PBE+D3 run on γ-InSe, ultrathin sheet, 2 layers finished: electron affinity χ = 4.69 eV; vs experimental value: InSe (layered, R3m): electron affinity = 4.45 eV (few layers)
HSE06 run on ZnBe3S2Se2(11-20) (space group R3m), 7.2 Å film finished: electron affinity χ = 3.03 eV